Calculated properties

Q: What does r2SCAN+D3(BJ)-ATM give for V2CuS4 in Imm2 (at 20 GPa)?
A: The volume per atom is 13.8 Å^3/atom.

Task: estimate the DFT-PBEsol result for monoclinic LaYMo2N6 in Pm (+2.4% [001] uniaxial strain) (remark: without LO-TO splitting).
Answer: highest phonon wavenumber at q = 0 (without LO–TO splitting) 928 cm⁻¹

Q: What does DFT-PBEsol give for Sr2CdO3 in Imm2 (+2.4% biaxial strain in the (001) plane, other dimensions held)?
A: The mean in-plane stress σ_∥ (positive = tensile) is 4.673 GPa.

Task: estimate the rVV10 result for trigonal HfZr2S2Se4 in P3m1.
Answer: C13 11.60 GPa, C33 43.38 GPa, C44 10.58 GPa and ν (Hill average) 0.240

Q: What does hybrid DFT (HSE06) give for hexagonal SrPt5 in P6/mmm?
A: The lowest ω_opt(Γ) (< 0 if imaginary) is 62.79 cm⁻¹.

Task: estimate the hybrid DFT (HSE06) result for ZrCuSn in P63mc (+1.5% biaxial strain in the (0001) plane).
Answer: lowest ω_opt(Γ) (< 0 if imaginary) 81.18 cm⁻¹

Task: estimate the DFT-PBEsol result for monoclinic Ca3Al2As4 in C2/c (biaxially strained by +1.2% in the (010) plane).
Answer: volume per atom 24.1 Å^3/atom

Task: estimate the rMS-RPBEl result for CdHgO2 in P4/mmm.
Answer: volume per atom 14.3 Å^3/atom
When CdHgO2 (C2/m) is measured, the volume is 15.04 Å³/atom (diffraction).

Q: What does r2SCAN+D3(BJ) give for rhombohedral In7As3Sb4 in R3m (remark: doubtful: it includes the strain energy of another functional's geometry)?
A: The E_form is -0.25 eV atom⁻¹.

Q: What does PET-OMAD-S (machine-learned potential) give for ZnCd4Se5 in I-4?
A: The modulus of rigidity (Hill average) is 17.36 GPa, the Young's modulus (Voigt–Reuss–Hill average) is 47.02 GPa, the C11 is 72.17 GPa, the C12 is 41.59 GPa, the C13 is 46.89 GPa and the C33 is 67.36 GPa.

Task: estimate the HSEsol result for orthorhombic HfNbWAl9 in Fmm2.
Answer: volume per atom 15.5 Å^3/atom

Q: What does MACE-MPA-0 (machine-learned potential) give for TaNbMn in Imma?
A: The lowest ω_opt(Γ) (< 0 if imaginary) is 74.60 cm⁻¹.